First-principles data

| crystal | space group | case | functional | computed band gap [eV] | experiment |
|---|---|---|---|---|---|
| V2CoNi2Si4 | P3m1 | - | hybrid DFT (HSE06) | 0.0 | - |
| 2H-elemental silicon | - | (112̄0) biaxial strain, ε = -1.2% | DFT (r2SCAN) | 0.3 | unstrained Si (4-layer polytype, P63/mmc): band gap = 1.2 eV (optical transmission) |
| h-boron nitride | - | [11̄00] axis strained by -3.6%, remaining dimensions unchanged | rSCAN | 4.3 | unstrained BN (h-BN, P63/mmc): band gap = 6.1 eV |
| MgHg₃S₄ | P4̄3m, No. 215 | - | DFT (r2SCAN) | 0.8 | - |
| Sc₄PAsBi₂ | P2/m, No. 10 | (010) biaxial strain, ε = -3% | hybrid DFT (HSE06) | 0.0 | - |
| Ru₄CoAu₄ | I4/mmm, No. 139 | (100) biaxial strain, ε = -3.6% | MS0 | 0.0 | - |
| Lu₂Br₅ | P2₁/m, No. 11 | uniaxially strained by +3% along [010] | HISS | 0.0 | - |
| Ge₂As₂Te₅ | P3̄m1, No. 164 | uniaxially strained by +0.5% along [0001] | hybrid DFT (HSE06) | 0.6 | - |
| Cr₂CdC | Cm, No. 8 | ++− spin pattern | rVV10 | 0.0 | - |
| alpha-germanium(II) selenide | - | uniaxially strained by -0.75% along [010] | DD-RSH-CAM | 1.3 | unstrained GeSe (orthorhombic, Pnma): band gap = 1.1 eV (indirect) |
| MgMo₅Se₈ | F4̄3m, No. 216 | - | hybrid DFT (HSE06) | 0.8 | - |
| Ba₂Au₃ | R3̄m, No. 166 | - | hybrid DFT (HSE06) | 0.0 | - |
| Ge₂Mg₂S₃Te | Cm, No. 8 | - | optB88-vdW | 0.8 | - |
| Hg₆TeS₃Se₂ | - | free-standing 2D crystal, in-plane εxx = εyy = +0.8% | HSE06@PBE | 1.0 | - |
| Cs2PdS2 | Cmc21 | -3.6% biaxial strain in the (100) plane | evGW0@r2SCAN | 2.7 | - |
| V₂Pt₃ | Immm, No. 71 | - | SCAN+rVV10 | 0.0 | - |